Simulation summary

Q: What does optB88-vdW give for an isolated sheet of GST124 [#160] (1-layer-thick film)?
A: The calculated Eg^dir is 0.580 eV.

Q: What does DFT (PBE) give for a scandium substitutional on hafnium in scheelite-type hafnium germanate (1 of 4 replaced)?
A: The a is 4.901 angstrom, the cell length c is 10.67 angstrom, the average bond length at the dopant site (8 nearest neighbors) is 2.241 angstrom and the change in average atomic volume is 0.337 %.

Task: estimate the r2SCAN meta-GGA result for AlB2-type hafnium diboride.
Answer: density of states N(E) averaged over approximately EF ± 0.2 eV 0.097 states/eV per atom

Task: estimate the DFT (PBE) result for RbNaTiF6 [F-43m].
Answer: calculated Eg^dir 4.881 eV

Q: What does vdW-DF-C09 give for ordered Ta0.4Nb0.6N [#38]?
A: The formation energy is -1.65 eV per atom.

Q: What does PET-OMat-S (machine-learned potential) give for GaB2N3 [#44]?
A: The formation energy is -0.79 eV per atom.

Q: What does r2SCAN meta-GGA give for the (11-20) Pb2SnSe3 surface [#164] (film 8.6 angstroms in thickness)?
A: The calculated E_gap is 1.06 eV.
Experiment gives Pb2SnSe3 (alloy, Fm-3m) a band gap of 0.1 eV (film, doped, 2 K, infrared Landau-level magneto-spectroscopy).

Q: What does r2SCAN meta-GGA give for a neutral Se-on-S antisite (site 1 of 5) in Hf2Sn2S7Se [Cm] (24-atom cell, from the pure elements)?
A: The E_f is 0.35 eV.